Relaxed structures from a DFT study of Pd on La's site in La2O3 (Ia-3)

They can include metastable forms and reference structures, such as a clean host or a free molecule. Learned potentials proposed many of the starting structures, and made any amorphous part.

A periodic cell (La31O48Pd, charge -1), relaxed in r2SCAN with forces of up to 0.16 eV/Å left:
80
Lattice="0 0 -11.3787 0 11.3787 0 11.3787 0 0" pbc="T T T"
La 8.523 2.512 -11.34
La 2.799 3.119 -11.35
O 9.923 10.12 -10.382
O 4.102 1.479 -10.208
O 7.237 4.251 -10.212
O 1.575 7.183 -10.236
O 1.383 10.399 -10.041
O 1.164 4.138 -9.91
O 6.88 7.311 -9.938
O 4.519 9.827 -9.9
O 7.087 1.139 -9.784
O 4.187 4.512 -9.808
O 9.926 6.936 -9.811
O 9.854 2.011 -9.601
La 0.022 8.664 -8.99
La 5.676 2.854 -8.853
La 3.128 0.025 -8.59
La 8.916 0.085 -8.588
La 2.497 5.725 -8.535
La 8.217 5.693 -8.544
La 0.002 2.874 -8.181
La 5.692 8.565 -8.219
O 1.473 1.157 -7.252
O 4.237 6.857 -7.293
O 7.164 10.245 -7.29
O 4.497 1.589 -7.153
O 6.849 4.119 -7.153
O 9.915 4.566 -7.245
O 1.15 7.327 -7.198
O 10.224 9.817 -7.232
O 7.274 7.159 -6.874
O 4.094 9.93 -6.878
O 9.798 1.459 -6.768
O 1.626 4.259 -6.822
La 5.69 0.003 -5.694
La 11.376 0 -5.696
La 8.54 3.17 -5.672
La 5.69 5.69 -5.688
La 11.377 5.686 -5.693
La 2.83 8.211 -5.717
La 8.539 8.885 -5.735
La 2.831 2.492 -5.642
O 9.755 7.119 -4.565
O 1.575 9.924 -4.62
O 7.285 1.449 -4.501
O 4.098 4.223 -4.508
O 1.147 1.554 -4.15
O 10.22 4.05 -4.188
O 4.521 7.262 -4.232
O 6.874 9.795 -4.228
O 4.21 1.128 -4.095
O 7.137 4.518 -4.085
O 1.462 6.807 -4.144
O 9.908 10.221 -4.134
La 5.679 2.811 -3.164
La 11.377 8.501 -3.203
La 3.161 5.691 -2.829
La 8.875 5.659 -2.85
La 2.462 11.29 -2.792
La 8.257 11.349 -2.792
La 5.703 8.519 -2.534
La 11.356 2.715 -2.395
O 1.532 9.357 -1.793
O 1.449 4.44 -1.575
O 7.187 6.863 -1.567
O 4.296 10.241 -1.6
O 6.86 1.549 -1.487
O 10.214 7.239 -1.474
O 4.498 4.066 -1.447
O 9.995 0.982 -1.344
O 4.147 7.13 -1.162
O 7.269 9.902 -1.174
O 9.803 4.198 -1.149
O 1.449 1.257 -1
La 5.685 0.003 -0.001
La 0.002 5.691 -0.004
La 5.687 5.684 0
La 8.58 8.262 -0.039
La 2.851 8.869 -0.047
Pd 11.376 11.377 -0.003

A periodic cell (La31O48Pd, charge -1, atomic moments summing to 1.9 μB), relaxed in r2SCAN with forces of up to 0.13 eV/Å left:
80
Lattice="0 0 -11.3787 0 11.3787 0 11.3787 0 0" pbc="T T T"
La 8.593 2.451 -11.374
La 2.824 3.152 -11.362
O 9.79 9.908 -10.256
O 4.131 1.472 -10.215
O 7.285 4.223 -10.222
O 1.579 7.168 -10.234
O 10.253 1.585 -9.914
O 1.165 4.132 -9.908
O 6.851 7.284 -9.926
O 4.519 9.811 -9.917
O 7.169 1.147 -9.802
O 4.235 4.535 -9.783
O 9.912 6.859 -9.815
O 1.471 10.25 -9.793
La 5.709 2.845 -8.872
La 0.006 8.592 -8.93
La 3.151 0.018 -8.556
La 8.21 5.694 -8.551
La 8.927 11.373 -8.596
La 2.508 5.707 -8.535
La 0.017 2.825 -8.229
La 5.684 8.547 -8.213
O 9.921 4.526 -7.286
O 4.226 6.857 -7.271
O 7.154 10.219 -7.29
O 1.472 1.166 -7.249
O 6.856 4.111 -7.154
O 1.159 7.287 -7.158
O 10.231 9.798 -7.173
O 4.534 1.598 -7.146
O 9.811 1.465 -6.861
O 7.267 7.152 -6.859
O 4.094 9.923 -6.855
O 1.598 4.234 -6.846
La 5.688 -0.001 -5.691
La 11.377 -0.001 -5.691
La 2.845 2.507 -5.67
La 8.546 3.167 -5.697
La -0.001 5.689 -5.692
La 5.687 5.69 -5.692
La 2.83 8.21 -5.686
La 8.533 8.871 -5.712
O 7.282 1.455 -4.528
O 4.109 4.226 -4.523
O 9.779 7.143 -4.537
O 1.566 9.912 -4.523
O 1.145 1.58 -4.211
O 10.218 4.093 -4.226
O 4.52 7.268 -4.229
O 6.843 9.779 -4.238
O 4.223 1.158 -4.093
O 7.151 4.522 -4.112
O 1.454 6.852 -4.098
O 9.905 10.211 -4.134
La 5.693 2.831 -3.17
La 11.359 8.554 -3.154
La 2.449 0.007 -2.789
La 3.166 5.684 -2.834
La 8.869 5.669 -2.846
La 8.225 11.359 -2.829
La 11.371 2.786 -2.454
La 5.666 8.534 -2.511
O 9.904 1.127 -1.593
O 1.464 4.52 -1.569
O 7.142 6.845 -1.602
O 4.206 10.231 -1.583
O 6.857 1.566 -1.468
O 4.525 4.096 -1.457
O 10.211 7.247 -1.476
O 1.125 9.793 -1.471
O 4.091 7.155 -1.162
O 7.245 9.905 -1.169
O 1.587 1.47 -1.129
O 9.797 4.209 -1.15
Pd -0.001 -0.001 -0.004
La 5.687 -0.001 -0.003
La 5.689 5.69 -0.003
La 11.376 5.689 -0.003
La 8.552 8.225 -0.021
La 2.784 8.926 -0.009

A periodic cell (La31O48Pd, charge +1), relaxed in r2SCAN with forces of up to 0.14 eV/Å left:
80
Lattice="0 0 -11.3787 0 11.3787 0 11.3787 0 0" pbc="T T T"
Pd 0.002 0.004 -11.374
La 5.694 0.011 -11.374
La 0.005 5.693 -11.368
La 5.693 5.696 -11.37
La 8.609 2.429 -11.33
La 2.83 3.154 -11.322
O 9.998 10.047 -10.476
O 4.157 1.479 -10.207
O 7.316 4.212 -10.216
O 1.59 7.226 -10.232
O 10.495 1.39 -10.037
O 1.342 10.496 -9.991
O 1.174 4.158 -9.898
O 6.88 7.308 -9.934
O 4.446 9.812 -9.929
O 7.226 1.148 -9.789
O 4.226 4.518 -9.785
O 9.943 6.952 -9.795
La 5.732 2.856 -8.857
La 0.05 8.612 -8.95
La 8.962 11.345 -8.596
La 3.154 0.058 -8.549
La 2.525 5.735 -8.521
La 8.228 5.71 -8.545
La 0.059 2.83 -8.224
La 5.682 8.553 -8.218
O 9.945 4.518 -7.294
O 4.228 6.878 -7.256
O 7.179 10.227 -7.308
O 1.478 1.171 -7.221
O 4.517 1.594 -7.153
O 6.875 4.122 -7.154
O 1.16 7.315 -7.167
O 10.242 9.801 -7.213
O 9.809 1.449 -6.935
O 1.595 4.227 -6.86
O 7.273 7.163 -6.867
O 4.084 9.942 -6.862
La 0.01 0.005 -5.687
La 5.697 0.009 -5.685
La 8.552 3.165 -5.706
La 0.009 5.694 -5.68
La 5.696 5.696 -5.683
La 2.829 8.226 -5.667
La 8.53 8.87 -5.719
La 2.855 2.522 -5.645
O 7.312 1.446 -4.502
O 4.12 4.226 -4.504
O 9.796 7.165 -4.511
O 1.585 9.943 -4.425
O 1.146 1.588 -4.153
O 10.224 4.07 -4.202
O 4.509 7.271 -4.215
O 6.868 9.799 -4.214
O 9.912 10.225 -4.151
O 4.213 1.161 -4.064
O 7.162 4.511 -4.109
O 1.443 6.877 -4.067
La 5.71 2.834 -3.153
La 11.325 8.566 -3.143
La 2.431 0.053 -2.767
La 3.161 5.674 -2.826
La 8.868 5.659 -2.85
La 8.236 11.326 -2.812
La 5.659 8.528 -2.509
La 11.346 2.784 -2.418
O 1.448 4.445 -1.567
O 7.164 6.866 -1.58
O 4.166 10.242 -1.577
O 10.223 7.227 -1.468
O 10.048 0.903 -1.379
O 6.951 1.584 -1.439
O 4.516 4.085 -1.436
O 0.902 10.002 -1.33
O 4.068 7.177 -1.154
O 7.227 9.911 -1.155
O 9.799 4.166 -1.136
O 1.387 1.342 -0.882
La 8.565 8.236 -0.053
La 2.785 8.962 -0.032

A periodic cell (La31O48Pd, charge +3), relaxed in r2SCAN with forces of up to 0.33 eV/Å left:
80
Lattice="0 0 -11.3787 0 11.3787 0 11.3787 0 0" pbc="T T T"
La 8.508 2.506 -11.362
La 3.086 8.704 -11.365
La 2.813 3.163 -11.329
O 1.253 10.375 -10.574
O 9.895 10.197 -10.464
O 4.129 1.462 -10.217
O 7.301 4.222 -10.201
O 1.608 7.214 -10.217
O 10.387 1.532 -10.082
O 1.167 4.16 -9.906
O 6.858 7.298 -9.945
O 4.485 9.783 -9.892
O 7.179 1.171 -9.799
O 4.221 4.52 -9.817
O 9.938 6.987 -9.776
La 5.711 2.869 -8.857
La 0.014 8.54 -8.947
La 8.897 0.003 -8.561
La 3.247 0.074 -8.504
La 2.534 5.707 -8.523
La 8.222 5.708 -8.534
La 0.05 2.842 -8.224
La 5.699 8.517 -8.183
O 1.47 1.08 -7.301
O 9.943 4.508 -7.319
O 7.181 10.223 -7.298
O 4.499 1.543 -7.177
O 6.867 4.112 -7.16
O 4.215 6.869 -7.248
O 1.143 7.324 -7.194
O 10.265 9.805 -7.243
O 9.835 1.445 -6.906
O 1.588 4.189 -6.867
O 7.289 7.154 -6.853
O 4.08 9.941 -6.851
La 2.837 2.499 -5.659
La 8.544 3.156 -5.713
La 0.004 5.67 -5.718
La 5.692 5.677 -5.693
La 2.842 8.217 -5.661
La 8.554 8.872 -5.739
La 0.015 11.369 -5.677
La 5.706 11.361 -5.679
O 7.293 1.434 -4.521
O 4.103 4.187 -4.54
O 9.845 7.186 -4.515
O 1.606 9.923 -4.276
O 1.165 1.574 -4.164
O 10.21 4.088 -4.234
O 4.498 7.245 -4.233
O 6.883 9.786 -4.243
O 7.157 4.516 -4.108
O 1.437 6.849 -4.104
O 9.938 10.2 -4.131
O 4.186 1.124 -4.038
La 5.709 2.835 -3.17
La 11.301 8.456 -3.205
La 3.163 5.621 -2.872
La 8.855 5.672 -2.864
La 2.508 0.082 -2.769
La 8.213 11.329 -2.847
La 5.7 8.508 -2.574
La 11.323 2.838 -2.467
O 1.432 4.469 -1.581
O 7.19 6.881 -1.591
O 4.152 10.161 -1.568
O 6.892 1.57 -1.461
O 4.498 4.047 -1.461
O 10.239 7.274 -1.456
O 9.935 0.995 -1.389
O 9.773 4.21 -1.164
O 4.149 7.088 -1.194
O 7.216 9.913 -1.192
O 1.252 1.386 -0.923
O 0.989 10.001 -0.622
La 8.525 8.259 -0.058
La 5.704 0.018 -0.012
Pd 11.165 0.211 -0.005
La 5.741 5.637 -0.026
La 11.373 5.68 -0.003

A periodic cell (La31O48Pd, charge +3, atomic moments summing to 1.8 μB), relaxed in r2SCAN with forces of up to 0.13 eV/Å left:
80
Lattice="0 0 -11.3787 0 11.3787 0 11.3787 0 0" pbc="T T T"
La 8.581 2.442 -11.338
La 2.845 3.159 -11.322
O 10.032 10.075 -10.547
O 4.15 1.471 -10.214
O 7.327 4.19 -10.232
O 1.583 7.233 -10.234
O 10.545 1.341 -10.077
O 1.298 10.55 -10.036
O 1.17 4.15 -9.912
O 6.869 7.289 -9.945
O 4.415 9.79 -9.948
O 7.232 1.149 -9.796
O 4.214 4.507 -9.801
O 9.933 6.954 -9.8
La 5.726 2.847 -8.856
La 0.036 8.565 -8.928
La 8.927 11.334 -8.576
La 3.168 0.063 -8.541
La 2.518 5.731 -8.526
La 8.226 5.709 -8.534
La 0.069 2.848 -8.211
La 5.665 8.534 -8.23
O 9.941 4.51 -7.298
O 4.217 6.871 -7.264
O 7.181 10.224 -7.326
O 1.471 1.161 -7.232
O 4.504 1.58 -7.164
O 6.87 4.113 -7.165
O 1.15 7.323 -7.182
O 10.229 9.795 -7.232
O 9.793 1.441 -6.964
O 1.584 4.219 -6.869
O 7.261 7.161 -6.876
O 4.082 9.939 -6.874
La 0.001 0.001 -5.695
La 5.687 0.002 -5.695
La 2.849 2.525 -5.653
La 8.536 3.156 -5.715
La 5.691 5.688 -5.69
La 11.377 5.688 -5.693
La 2.836 8.226 -5.668
La 8.527 8.848 -5.729
O 7.296 1.436 -4.511
O 4.113 4.217 -4.507
O 9.795 7.158 -4.515
O 1.581 9.94 -4.417
O 1.147 1.581 -4.151
O 10.223 4.056 -4.201
O 4.503 7.263 -4.222
O 6.87 9.803 -4.222
O 9.907 10.219 -4.155
O 4.196 1.152 -4.058
O 7.159 4.506 -4.116
O 1.434 6.867 -4.086
La 5.712 2.841 -3.156
La 11.306 8.529 -3.17
La 8.855 5.651 -2.856
La 2.453 0.045 -2.805
La 3.15 5.672 -2.846
La 8.21 11.313 -2.84
La 11.34 2.815 -2.458
La 5.653 8.526 -2.533
O 1.442 4.423 -1.585
O 7.16 6.868 -1.575
O 4.149 10.228 -1.586
O 10.209 7.224 -1.469
O 6.962 1.587 -1.44
O 4.509 4.087 -1.443
O 10.079 0.829 -1.348
O 0.83 10.039 -1.308
O 7.219 9.908 -1.167
O 9.794 4.147 -1.147
O 4.053 7.19 -1.149
O 1.342 1.304 -0.837
La 8.534 8.222 -0.065
La 5.689 0.005 0
Pd 11.377 -0.001 -0.002
La 0.002 5.689 -0.001
La 5.685 5.685 -0.001
La 2.792 8.934 -0.049

A periodic cell (La31O48Pd, charge -3), relaxed in r2SCAN with forces of up to 0.15 eV/Å left:
80
Lattice="0 0 -11.3787 0 11.3787 0 11.3787 0 0" pbc="T T T"
La 8.518 8.202 -11.365
La 2.825 8.867 -11.363
La 2.827 3.14 -11.336
Pd 1.407 0.229 -11.099
O 4.231 1.544 -10.189
O 7.261 4.217 -10.241
O 1.575 7.141 -10.21
O 9.471 9.715 -9.95
O 1.17 4.137 -9.898
O 6.817 7.229 -9.916
O 4.584 9.806 -9.899
O 7.12 1.125 -9.816
O 4.227 4.542 -9.761
O 9.906 6.766 -9.808
O 9.931 1.883 -9.732
O 1.478 10.11 -9.632
La 5.722 2.836 -8.869
La 11.306 8.577 -8.891
La 3.164 0.044 -8.59
La 8.87 0.044 -8.577
La 8.213 5.652 -8.551
La 2.497 5.702 -8.535
La 11.377 2.809 -8.245
La 5.715 8.555 -8.215
O 9.914 4.523 -7.261
O 4.239 6.854 -7.285
O 7.143 10.25 -7.257
O 1.483 1.159 -7.248
O 1.136 7.275 -7.165
O 4.532 1.605 -7.139
O 6.875 4.1 -7.129
O 10.238 9.8 -7.103
O 7.281 7.142 -6.862
O 4.104 9.903 -6.863
O 9.816 1.475 -6.762
O 1.605 4.238 -6.834
La -0.001 0 -5.681
La 2.825 2.494 -5.676
La 8.557 3.162 -5.654
La 5.689 5.681 -5.693
La 11.368 5.679 -5.712
La 2.826 8.204 -5.723
La 8.537 8.874 -5.708
La 5.658 11.365 -5.691
O 7.229 1.457 -4.561
O 9.75 7.121 -4.562
O 1.578 9.899 -4.607
O 4.088 4.231 -4.524
O 6.826 9.759 -4.262
O 1.155 1.572 -4.23
O 10.239 4.119 -4.222
O 4.521 7.267 -4.247
O 4.199 1.131 -4.102
O 7.139 4.522 -4.092
O 1.459 6.809 -4.148
O 9.894 10.206 -4.109
La 5.654 2.82 -3.178
La 11.375 8.507 -3.196
La 8.195 0.006 -2.851
La 3.159 5.707 -2.825
La 8.868 5.678 -2.836
La 2.49 11.293 -2.796
La 0 2.81 -2.499
La 5.698 8.514 -2.526
O 9.697 1.42 -1.885
O 1.441 9.409 -1.705
O 1.48 4.569 -1.566
O 7.133 6.803 -1.597
O 4.303 10.197 -1.641
O 6.746 1.555 -1.491
O 4.515 4.095 -1.472
O 10.203 7.271 -1.482
O 1.702 1.556 -1.288
O 4.126 7.135 -1.151
O 7.278 9.889 -1.176
O 9.802 4.279 -1.137
La 5.681 -0.001 -0.013
La 8.556 2.494 -0.048
La 0.01 5.701 -0.01
La 5.669 5.657 -0.003

A periodic cell (La31O48Pd, charge -2, atomic moments summing to 0.9 μB), relaxed in r2SCAN with forces of up to 0.11 eV/Å left:
80
Lattice="0 0 -11.3787 0 11.3787 0 11.3787 0 0" pbc="T T T"
La 2.835 3.176 -11.365
La 11.375 5.673 -11.376
La 8.515 8.203 -11.36
La 2.86 8.815 -11.362
Pd 1.274 0.049 -11.276
O 4.117 1.477 -10.213
O 7.249 4.201 -10.248
O 1.589 7.12 -10.224
O 9.488 9.713 -9.953
O 1.18 4.112 -9.898
O 6.816 7.225 -9.912
O 4.545 9.766 -9.907
O 7.101 1.115 -9.816
O 4.232 4.529 -9.791
O 9.904 6.752 -9.805
O 9.976 1.851 -9.742
O 1.472 10.077 -9.68
La 5.697 2.817 -8.884
La 11.298 8.545 -8.894
La 8.886 0.035 -8.572
La 8.203 5.64 -8.554
La 3.157 11.376 -8.56
La 2.51 5.696 -8.535
La 11.364 2.839 -8.213
La 5.727 8.538 -8.208
O 1.476 1.151 -7.278
O 4.242 6.853 -7.284
O 7.155 10.235 -7.262
O 4.527 1.575 -7.163
O 9.913 4.547 -7.242
O 1.156 7.279 -7.157
O 6.855 4.075 -7.148
O 10.261 9.799 -7.104
O 7.3 7.136 -6.855
O 4.101 9.909 -6.861
O 9.826 1.475 -6.755
O 1.604 4.258 -6.824
La 0.002 0.001 -5.682
La 2.84 2.51 -5.706
La 8.558 3.168 -5.658
La 5.696 5.681 -5.703
La 11.373 5.713 -5.685
La 2.835 8.207 -5.704
La 8.56 8.877 -5.702
La 5.692 11.368 -5.702
O 7.241 1.464 -4.559
O 4.105 4.224 -4.542
O 9.795 7.173 -4.511
O 1.601 9.907 -4.528
O 1.182 1.587 -4.256
O 4.523 7.258 -4.252
O 6.84 9.755 -4.264
O 10.237 4.143 -4.226
O 4.226 1.155 -4.123
O 7.153 4.536 -4.102
O 1.461 6.864 -4.093
O 9.921 10.202 -4.094
La 5.682 2.829 -3.181
La 0.007 8.564 -3.124
La 8.2 0.006 -2.855
La 3.163 5.679 -2.851
La 8.881 5.697 -2.833
La 2.532 11.357 -2.842
La 11.365 2.817 -2.519
La 5.691 8.521 -2.539
O 9.704 1.413 -1.877
O 1.48 4.552 -1.569
O 7.136 6.822 -1.611
O 4.266 10.18 -1.629
O 6.744 1.539 -1.481
O 4.518 4.093 -1.473
O 10.229 7.286 -1.457
O 1.277 9.746 -1.47
O 1.661 1.548 -1.293
O 4.103 7.123 -1.178
O 7.268 9.89 -1.179
O 9.792 4.278 -1.143
La 8.567 2.482 -0.046
La 5.698 5.665 -0.018
La 5.682 11.354 -0.016

A periodic cell (La31O48Pd, atomic moments summing to 0.9 μB), relaxed in r2SCAN with forces of up to 0.10 eV/Å left:
80
Lattice="0 0 -11.3787 0 11.3787 0 11.3787 0 0" pbc="T T T"
Pd 11.354 0.033 -11.356
La 8.561 2.469 -11.335
La 2.81 3.146 -11.345
O 9.946 10.078 -10.432
O 4.125 1.481 -10.224
O 7.282 4.234 -10.213
O 1.576 7.207 -10.239
O 1.342 10.464 -10.008
O 10.223 1.635 -9.876
O 1.164 4.151 -9.914
O 6.868 7.309 -9.947
O 4.475 9.83 -9.921
O 7.154 1.156 -9.79
O 4.202 4.522 -9.806
O 9.926 6.941 -9.812
La 0.026 8.633 -8.978
La 5.691 2.859 -8.865
La 8.924 0.018 -8.596
La 3.138 0.052 -8.577
La 2.502 5.729 -8.536
La 8.21 5.716 -8.546
La 0.018 2.844 -8.217
La 5.673 8.559 -8.228
O 9.919 4.533 -7.293
O 4.225 6.865 -7.285
O 7.157 10.229 -7.303
O 1.465 1.167 -7.24
O 4.501 1.595 -7.162
O 6.851 4.122 -7.162
O 1.147 7.321 -7.19
O 10.224 9.808 -7.228
O 9.79 1.456 -6.873
O 7.258 7.163 -6.874
O 4.079 9.936 -6.882
O 1.605 4.241 -6.849
La 5.683 0.006 -5.698
La 11.374 0.002 -5.695
La 2.838 2.505 -5.652
La 8.535 3.167 -5.703
La 5.683 5.693 -5.694
La 11.373 5.687 -5.702
La 2.828 8.215 -5.704
La 8.528 8.87 -5.732
O 9.761 7.128 -4.554
O 7.295 1.446 -4.516
O 4.106 4.219 -4.517
O 1.577 9.931 -4.546
O 1.139 1.571 -4.157
O 10.212 4.059 -4.208
O 4.511 7.266 -4.232
O 6.863 9.796 -4.23
O 9.9 10.223 -4.152
O 4.212 1.148 -4.089
O 7.143 4.514 -4.111
O 1.447 6.841 -4.117
La 5.696 2.82 -3.17
La 11.356 8.535 -3.183
La 8.859 5.659 -2.858
La 3.156 5.674 -2.847
La 8.233 11.339 -2.816
La 2.434 11.353 -2.788
La 5.675 8.525 -2.532
La 11.338 2.753 -2.418
O 1.44 4.447 -1.584
O 7.162 6.861 -1.584
O 1.216 9.68 -1.573
O 4.229 10.238 -1.601
O 6.901 1.568 -1.467
O 4.502 4.074 -1.456
O 10.207 7.228 -1.484
O 10.005 0.946 -1.379
O 9.793 4.182 -1.151
O 4.094 7.151 -1.174
O 7.246 9.906 -1.172
O 1.402 1.313 -0.942
La 8.564 8.239 -0.057
La 2.807 8.917 -0.062
La 5.684 0.005 -0.009
La 5.683 5.687 -0.007
La 11.377 5.696 -0.007

A periodic cell (La31O48Pd, charge +2, atomic moments summing to 0.9 μB), relaxed in r2SCAN with forces of up to 0.18 eV/Å left:
80
Lattice="0 0 -11.3787 0 11.3787 0 11.3787 0 0" pbc="T T T"
Pd 0.009 0.007 -11.376
La 0.01 5.694 -11.375
La 5.692 5.686 -11.377
La 8.584 2.444 -11.327
La 2.844 3.168 -11.319
O 10.034 10.076 -10.543
O 4.151 1.476 -10.216
O 7.323 4.211 -10.217
O 1.592 7.237 -10.236
O 10.505 1.374 -10.055
O 1.318 10.537 -10.027
O 1.175 4.16 -9.907
O 6.879 7.3 -9.943
O 4.433 9.809 -9.936
O 7.223 1.149 -9.789
O 4.218 4.515 -9.797
O 9.948 6.966 -9.796
La 0.056 8.6 -8.95
La 5.731 2.861 -8.861
La 8.946 11.355 -8.579
La 3.156 0.064 -8.544
La 2.524 5.736 -8.529
La 8.232 5.715 -8.536
La 0.068 2.832 -8.229
La 5.676 8.546 -8.224
O 9.949 4.51 -7.294
O 4.221 6.879 -7.262
O 7.18 10.23 -7.314
O 1.478 1.169 -7.22
O 4.513 1.582 -7.168
O 6.878 4.116 -7.16
O 1.153 7.333 -7.186
O 10.24 9.801 -7.235
O 9.802 1.448 -6.944
O 1.589 4.227 -6.869
O 7.269 7.166 -6.872
O 4.084 9.947 -6.871
La 0.006 0.002 -5.691
La 5.695 0.006 -5.687
La 2.858 2.528 -5.651
La 8.548 3.164 -5.707
La 0.005 5.695 -5.689
La 5.696 5.693 -5.693
La 2.842 8.231 -5.669
La 8.534 8.861 -5.731
O 7.312 1.439 -4.509
O 4.122 4.224 -4.505
O 9.801 7.162 -4.511
O 1.588 9.941 -4.431
O 10.239 4.057 -4.19
O 4.512 7.268 -4.22
O 6.879 9.802 -4.214
O 9.914 10.216 -4.157
O 4.209 1.159 -4.067
O 1.152 1.583 -4.146
O 7.167 4.511 -4.115
O 1.444 6.875 -4.084
La 5.717 2.835 -3.158
La 11.326 8.551 -3.149
La 8.864 5.656 -2.851
La 2.45 0.032 -2.798
La 3.157 5.674 -2.835
La 8.232 11.317 -2.834
La 5.659 8.527 -2.522
La 11.338 2.785 -2.431
O 1.44 4.421 -1.583
O 7.167 6.869 -1.577
O 4.17 10.239 -1.586
O 10.22 7.222 -1.471
O 10.074 0.849 -1.353
O 6.963 1.579 -1.444
O 4.513 4.082 -1.444
O 0.885 10.017 -1.324
O 4.072 7.178 -1.157
O 7.237 9.91 -1.16
O 9.803 4.153 -1.143
O 1.36 1.31 -0.838
La 8.552 8.22 -0.066
La 2.806 8.944 -0.05
La 5.696 0.006 0

A periodic cell (La31O48Pd, charge +5, atomic moments summing to 1.8 μB), relaxed in r2SCAN with forces of up to 0.35 eV/Å left:
80
Lattice="0 0 -11.3787 0 11.3787 0 11.3787 0 0" pbc="T T T"
La 8.472 2.54 -11.369
La 3.082 8.705 -11.368
La 2.843 3.182 -11.311
O 9.932 10.277 -10.554
O 1.233 10.397 -10.566
O 4.125 1.463 -10.223
O 7.294 4.227 -10.194
O 1.616 7.209 -10.206
O 10.386 1.546 -10.103
O 6.864 7.303 -9.951
O 1.173 4.154 -9.91
O 4.479 9.781 -9.895
O 7.186 1.179 -9.791
O 4.214 4.516 -9.819
O 9.94 6.987 -9.785
La 0.029 8.502 -8.914
La 5.71 2.865 -8.842
La 8.879 0.017 -8.536
La 3.245 0.08 -8.502
La 2.541 5.705 -8.513
La 8.229 5.712 -8.525
La 0.059 2.856 -8.219
La 5.702 8.519 -8.192
O 1.465 1.095 -7.301
O 9.941 4.507 -7.302
O 4.222 6.876 -7.256
O 10.258 9.81 -7.264
O 7.196 10.239 -7.309
O 4.501 1.544 -7.175
O 6.874 4.107 -7.158
O 1.141 7.324 -7.194
O 9.815 1.442 -6.922
O 1.582 4.192 -6.867
O 7.291 7.16 -6.859
O 4.086 9.941 -6.858
La 2.839 2.508 -5.662
La 8.535 3.147 -5.712
La 0.013 5.677 -5.714
La 5.692 5.679 -5.691
La 2.859 8.225 -5.656
La 8.56 8.862 -5.742
La 0.017 11.375 -5.679
La 5.698 11.362 -5.681
O 7.291 1.431 -4.525
O 4.109 4.187 -4.534
O 9.844 7.176 -4.517
O 1.61 9.925 -4.297
O 10.235 4.056 -4.209
O 4.504 7.245 -4.231
O 6.891 9.784 -4.238
O 1.172 1.57 -4.143
O 7.167 4.51 -4.111
O 1.436 6.851 -4.102
O 9.942 10.196 -4.129
O 4.187 1.116 -4.047
La 5.712 2.836 -3.17
La 11.301 8.45 -3.207
La 3.158 5.622 -2.873
La 8.851 5.668 -2.863
La 8.201 11.32 -2.865
La 2.533 0.057 -2.814
La 5.691 8.505 -2.576
La 11.312 2.846 -2.485
O 1.433 4.428 -1.587
O 7.199 6.879 -1.583
O 4.154 10.162 -1.577
O 6.894 1.569 -1.464
O 4.505 4.051 -1.453
O 10.231 7.268 -1.46
O 9.937 0.99 -1.377
O 9.771 4.203 -1.171
O 4.15 7.092 -1.193
O 7.237 9.91 -1.183
O 1.195 1.334 -0.822
O 0.958 10.002 -0.6
La 8.512 8.222 -0.072
La 5.705 0.008 -0.006
Pd 11.133 0.237 -0.008
La 5.733 5.644 -0.029
La 0.003 5.677 -0.008

A periodic cell (La31O48Pd, charge +4, atomic moments summing to 0.9 μB), relaxed in r2SCAN with forces of up to 0.42 eV/Å left:
80
Lattice="0 0 -11.3787 0 11.3787 0 11.3787 0 0" pbc="T T T"
La 8.481 2.532 -11.359
La 3.081 8.708 -11.365
La 2.844 3.188 -11.312
O 1.23 10.395 -10.587
O 9.923 10.264 -10.524
O 4.119 1.462 -10.218
O 7.295 4.227 -10.192
O 1.611 7.216 -10.208
O 10.378 1.543 -10.098
O 1.176 4.166 -9.908
O 6.864 7.295 -9.949
O 4.483 9.782 -9.896
O 7.175 1.176 -9.794
O 4.22 4.522 -9.819
O 9.949 6.997 -9.776
La 0.036 8.522 -8.919
La 5.703 2.87 -8.847
La 8.873 0.026 -8.528
La 3.238 0.071 -8.499
La 2.544 5.707 -8.518
La 8.229 5.717 -8.523
La 0.06 2.854 -8.226
La 5.7 8.514 -8.187
O 1.471 1.092 -7.294
O 9.944 4.506 -7.301
O 10.26 9.813 -7.261
O 7.184 10.23 -7.295
O 4.495 1.538 -7.177
O 6.872 4.109 -7.162
O 4.215 6.872 -7.245
O 1.136 7.325 -7.198
O 9.827 1.447 -6.91
O 1.586 4.193 -6.869
O 7.287 7.156 -6.855
O 4.087 9.943 -6.851
La 2.837 2.51 -5.662
La 8.535 3.151 -5.715
La 0.013 5.667 -5.72
La 5.694 5.677 -5.696
La 2.855 8.219 -5.663
La 8.554 8.864 -5.748
La 0.017 11.374 -5.682
La 5.704 11.362 -5.677
O 7.295 1.431 -4.523
O 4.106 4.19 -4.532
O 9.851 7.176 -4.516
O 1.615 9.927 -4.298
O 10.235 4.054 -4.205
O 4.501 7.243 -4.23
O 6.89 9.785 -4.235
O 1.175 1.564 -4.141
O 7.167 4.509 -4.111
O 1.438 6.846 -4.113
O 9.94 10.194 -4.139
O 4.18 1.116 -4.045
La 5.71 2.831 -3.173
La 11.309 8.453 -3.205
La 3.159 5.622 -2.87
La 8.849 5.669 -2.862
La 8.202 11.317 -2.867
La 2.534 0.05 -2.802
La 5.694 8.508 -2.576
La 11.317 2.832 -2.473
O 1.429 4.435 -1.587
O 7.193 6.882 -1.587
O 4.16 10.16 -1.572
O 6.896 1.566 -1.464
O 4.507 4.058 -1.46
O 10.234 7.264 -1.467
O 9.93 0.988 -1.387
O 9.779 4.202 -1.173
O 4.148 7.096 -1.191
O 7.234 9.908 -1.178
O 1.203 1.359 -0.841
O 0.963 9.999 -0.628
La 8.512 8.218 -0.071
La 5.701 0.018 -0.008
Pd 11.132 0.221 -0.027
La 5.734 5.644 -0.021
La 0.003 5.683 -0.007
